According to r2SCANh, SbSBr in Pnma has a volume per atom of 28.3 Å³/atom. In the lab, it shows a volume of 26.75 Å³/atom (diffraction).
According to LAK, dimolybdenum trisulfide in P2_1/m has a volume per atom of 17.7 Å³/atom. When it is measured, the volume is 16.48 Å³/atom (diffraction).
According to HSE06+D3, D88 pentatitanium trisilicide has a volume per atom of 14.4 Å³/atom. In experiments on it, the volume is 15.57 Å³/atom (diffraction).
According to PBE0, Li2WO3(TeO3) in P2_1/c has a volume per atom of 12.3 Å³/atom. Measurements on it find a volume of 12.21 Å³/atom (293 K, diffraction).